| Compound | Space group | Case | Functional | Remark | Result | measured |
|---|---|---|---|---|---|---|
| AlCo₂Si₂ | P3̄m1, #164 | Cr replacing Al (Cr_Al), substituted fraction x = 1/6 | r2SCAN | - | lattice parameter a 3.901 Å; length of lattice vector c 4.585 Å; doped-site bond distance d_avg, averaged over the 6 nearest neighbours 2.396 Å; change in average atomic volume 0.466 % | - |
| Se2S | P1 | - | r²SCAN+D3(BJ) | - | lattice parameter a 5.599 Å; b lattice parameter 5.685 Å; length of lattice vector c 5.724 Å | - |
| Mo₅W₃ | Pmm2, #25 | Nb replacing Mo (Nb_Mo) (site 3 of 5), substituted fraction x = 1/20 | PBEsol | - | substitution energy E_sub -0.4 eV | - |
| K2LiGaAs2 | Cmce | (110) surface, 4.8 Å film | optB88-vdW | - | calculated band gap 0.8 eV | - |
| ZnCd₅S₄Te₂ | P3m1, #156 | neutral S vacancy (V_S) (site 1 of 4), supercell of 36 atoms | r2SCAN | - | mean outward NN displacement Δr around the defect -0.353 Å; maximum host-atom displacement 0.767 Å | - |
| Sr2MgS3 | P-3m1 | (10-10) surface, 7.0 Å film | PBEsol | - | surface energy σ 0.8 J/m2 | - |
| Zr₃HfSe₆Te₂ | P3m1, #156 | neutral Se vacancy (V_Se) (site 2 of 6), 36-atom cell, chemical potentials of the pure elements | PET-OMat-S (machine-learned potential) | doubtful: it includes the strain energy of another functional's geometry | E_f 3.2 eV | - |
| ZnCN₂ | C2, #5 | - | HSE06 | - | calculated maximum gap around the Fermi energy 4.861 eV; calculated HOMO-LUMO gap 4.861 eV | ZnCN2 (I-42d): band gap 4.32 eV (indirect gap) |
| In4PAs2Sb | I-4 | C substituting for As (site 2 of 2), 1 in 8 | PBEsol | - | substitution energy E_sub 3.3 eV | - |
| Y₂Ge₃N₄O₃ | - | (100)-oriented film, ~8 Å thick, indexed on the ordered crystal's axes, outermost N replaced by Sb | LDA | - | E_vac − E_VBM 4.1 eV | - |
| InAl2B2As5 | Cm | - | r2SCAN | - | lattice parameter a 6.614 Å; b lattice parameter 3.818 Å; length of lattice vector c 16.19 Å | - |
| Co₂TiSi | - | (110)-oriented film, ~8 Å thick, outermost Co replaced by Ni | HSE06 | - | calculated band gap 0.0 eV | - |